Calculated properties

Al₃AsSb₂ (Cm, #8) was studied in r2SCAN, where its ⟨d_NN⟩ (Sb site, 4-fold coordination) equals 2.647 angstrom.
Within WC, HgK₂Se (Fm-3m, #225) is found to have an electron effective mass m* of 0.37 m_e.
Within PET-OMAD-S+D3(BJ) (machine-learned potential), AlAs₂B (P-4m2, #115) ((001) biaxial strain, ε = -1%) is found to have an atomic volume of 17.4 Å^3/atom.
Within rVV10, N3Cl (Cmc21) (at 2 GPa) (remark: without LO-TO splitting) is found to have a highest phonon wavenumber at q = 0 (without LO–TO splitting) of 2080 1/cm.
Nb2Pd3 (Immm) was studied in HSE06 (remark: without LO-TO splitting), where its highest phonon wavenumber at q = 0 (without LO–TO splitting) equals 210 1/cm.
Within LDA, CaLa₂Zn (P4mm, #99) is found to have a DOS near E_F (about ±0.2 eV) of 1.221 states/eV per atom and a mean Fermi speed of 2.680 10⁵ m/s.
Within PBEsol, F₂K₃N₄Na (Cm, #8) is found to have an E_f of -1.13 eV per atom.
Mg₅Si (P-62m, #189) was studied in PET-MAD-S 1.6 (machine-learned potential), where its E_f equals 0.08 eV per atom.
Within SOGGA, rock salt scandium monosulfide (Fm-3m, #225) ([001] axis strained uniaxially by -0.75%) is found to have an atomic volume of 16.8 Å^3/atom. Experiment gives unstrained ScS (Fm-3m) a volume of 17.23 Å³/atom (diffraction).
Within HSE06, 1T-PdSe2 (P-3m1) (-2% uniaxial strain along [0001]) is found to have an atomic volume of 20.0 Å^3/atom. When unstrained PdSe2 (Pbca) is measured, the volume is 21.20 Å³/atom (diffraction).
HfO₄Sn (I4₁/amd, #141) was studied in PET-MAD-S 1.6 (machine-learned potential) (remark: without LO-TO splitting), where its highest phonon wavenumber at q = 0 (without LO–TO splitting) equals 871 1/cm.
dimagnesium carbide (Fm-3m, #225) ((110) biaxial strain, ε = +0.75%) was studied in PET-OMat-S (machine-learned potential), where its strain energy equals 0.752 meV per atom and its mean biaxial stress (tension positive) equals 1.195 GPa.
Within LDA, PbS₄Sr₃ (P4/mmm, #123) (in the unit cell of BaSr₃S₄) is found to have a min. optical phonon freq. at Γ (imag. as negative) of 40.13 1/cm.
Sc2InBN4 (R3m) was studied in r2SCAN, where its crystallographic density D_x equals 5.513 g/cm³, its average nearest-neighbor distance equals 2.137 angstrom, its a-axis length equals 3.084 angstrom, its unit cell dimension c equals 29.79 angstrom and its ⟨d_NN⟩ (B site, 6-fold coordination) equals 2.017 angstrom.
Within r2SCAN+rVV10, GaNTi₂ (R-3m, #166) (at 20 gigapascals) is found to have a DOS near E_F (about ±0.2 eV) of 0.335 states/eV per atom and a mean Fermi speed of 4.079 10⁵ m/s.
Within PET-OMat-S (machine-learned potential), Hf₃Pd₂Zr (P4mm, #99) is found to have a bulk modulus B of 125 GPa.